First-principles data

hexagonal NaSbSn (space group P6_3mc)
functional: DFT (PBEsol)
average volume per atom: 31 Å³/atom

Al2Cd, (100) surface slab, ~9 Å thick ({110} of the parent cubic lattice)
functional: DFT (PBE)
computed bandgap energy: 0.0 eV

orthorhombic MoW2 (space group Fmmm)
functional: rSCAN
density of states N(E) averaged over approximately E_F ± 0.4 eV: 0.509 states/eV per atom

pyrochlore La2O7Zr2
functional: DFT (PBE)
average volume per atom: 15 Å³/atom
experiment: volume = 14.26 Å³/atom (diffraction)

rock-salt TiN (space group Fm-3m)
functional: DFT-LDA
average volume per atom: 9 Å³/atom
experiment: volume = 9.49 Å³/atom (diffraction)

tetragonal Cd4Se3Te (space group P4/mmm), substitutional Bi impurity at the Te site (BiTe), substituted fraction x = 1/4
functional: rev-vdW-DF2
density of states N(E) averaged over approximately E_F ± 0.4 eV: 0.326 states/eV per atom

bcc Fe (space group Im-3m), (001) surface, 8.5 Å film
functional: DFT (PBEsol)
density of states N(E) averaged over approximately E_F ± 0.2 eV: 1.438 states/eV per atom
spin polarisation in the vicinity of the Fermi level: -24.67 %
maximum local spin moment: 2.862 Bohr magnetons

orthorhombic Ge2NiPt (space group Pmn2_1), (010)-oriented surface, t_film = 5.6 Å
functional: DFT (PBE)
computed bandgap energy: 0.0 eV

BrNSn2, atomically thin sheet
functional: SCAN
remark: doubtful: it includes the strain energy of another functional's geometry
heat of formation: -0.1 eV atom⁻¹

hexagonal NbSi2, (0001)-oriented surface, t_film = 4.4 Å
functional: DFT-LDA
density of states N(E) averaged over approximately E_F ± 0.2 eV: 0.555 states/eV per atom

zinc blende BP (space group F-43m), (110)-oriented surface, t_film = 9.6 Å
functional: PBEsol+D3(BJ)
E_vac − E_VBM: 5.6 eV

InNZr2 MAX phase
functional: DFT (PBEsol)
density of states N(E) averaged over approximately E_F ± 0.4 eV: 0.396 states/eV per atom

monoclinic AlGaN2 (space group Cm), (010)-oriented surface, t_film = 7.9 Å
functional: DFT (PBE)
computed smallest direct gap: 2.099 eV

monoclinic AuHf2Ti2Zn (space group Cm)
functional: DFT (PBEsol)
average distance d_avg from Hf to the 12 nearest atoms: 2.989 Å
average distance d_avg from Ti to the 12 nearest atoms: 2.926 Å

orthorhombic O2Zr (space group Pca2_1), (100)-oriented surface, t_film = 5.3 Å
functional: DFT (PBEsol)
mean NN distance: 1.999 Å
film thickness (nucleus to nucleus): 4.485 Å
smallest interatomic separation: 1.994 Å

hexagonal N2W (space group P-6m2), (11-20)-oriented surface, t_film = 4.3 Å
functional: DFT (PBEsol)
surface energy γ: 3.7 J/m²

Fe2Ni (space group Immm), Zn substituting for Ni, 1 in 9
functional: PET-OMat-S (machine-learned potential)
substitutional energy: 0.2 eV

hexagonal GeSn (space group P-6m2), (0001)-oriented surface, 14.1 Å film with H-terminated surfaces
functional: DFT-LDA
slab thickness between the outermost non-H nuclei: 11.16 Å
minimum pair distance r_min (H atoms omitted): 2.451 Å

hexagonal Ba2CLi2S (space group P-6m2), (11-20)-oriented surface, t_film = 8.3 Å
functional: r2SCAN meta-GGA
surface energy γ: 0.5 J/m²

VGaO3 (space group R32)
functional: PET-OMat-S (machine-learned potential)
elastic stiffness constant C44: 71.49 GPa
highest Gamma-point phonon wavenumber of the calculated cell: 617.8 1/cm

rhombohedral FePd (space group R-3m), (10-10)-oriented surface, t_film = 3.9 Å
functional: DFT (PBE)
density of states N(E) averaged over approximately E_F ± 0.2 eV: 0.889 states/eV per atom
spin polarisation in the vicinity of the Fermi level: -63.70 %
maximum local spin moment: 3.203 Bohr magnetons

SeZn, (11-20) surface slab, thickness: approx. 8 Å
functional: HSE06 hybrid DFT
E_vac − E_CBM: 3.4 eV

monoclinic MoO6W (space group Pm), atomically thin sheet, 2-layer slab
functional: DFT-LDA
computed bandgap energy: 0.7 eV

tetragonal NbP (space group I4_1md), (110)-oriented surface, t_film = 12.9 Å
functional: r2SCAN meta-GGA
E_vac − E_CBM: 3.8 eV

WMoC2 (space group P-6m2), (11-20) surface, 5.8 Å film
functional: BLYP
work function Φ: 3.9 eV

spinel Cr2S4Zn
functional: DFT (PBEsol)
maximum local spin moment: 2.701 Bohr magnetons

orthorhombic MoO8V3 (space group Immm)
functional: DFT (PBEsol)
average volume per atom: 10 Å³/atom

trigonal AsGa3P2 (space group P3m1)
functional: r2SCAN meta-GGA
remark: doubtful: it includes the strain energy of another functional's geometry
heat of formation: -0.5 eV atom⁻¹

Ta4WC5 (space group Immm), (010) surface, 4.4 Å film
functional: DFT (PBEsol)
density of states N(E) averaged over approximately E_F ± 0.2 eV: 0.416 states/eV per atom

orthorhombic Al4CoCu2Pt (space group Pmm2)
functional: WC
density of states N(E) averaged over approximately E_F ± 0.4 eV: 0.336 states/eV per atom

hexagonal N2NbTa (space group P-6m2), neutral N-site vacancy (VN), supercell size: 48 atoms, reference: pure elements
functional: AM05
remark: doubtful: it includes the strain energy of another functional's geometry
formation enthalpy: 3.4 eV

orthorhombic O8Si3Sn (space group Immm), neutral Si-site vacancy (VSi) (4-fold site), supercell size: 36 atoms, reference: pure elements
functional: MACE-MPA-0 (machine-learned potential)
formation enthalpy: 11.4 eV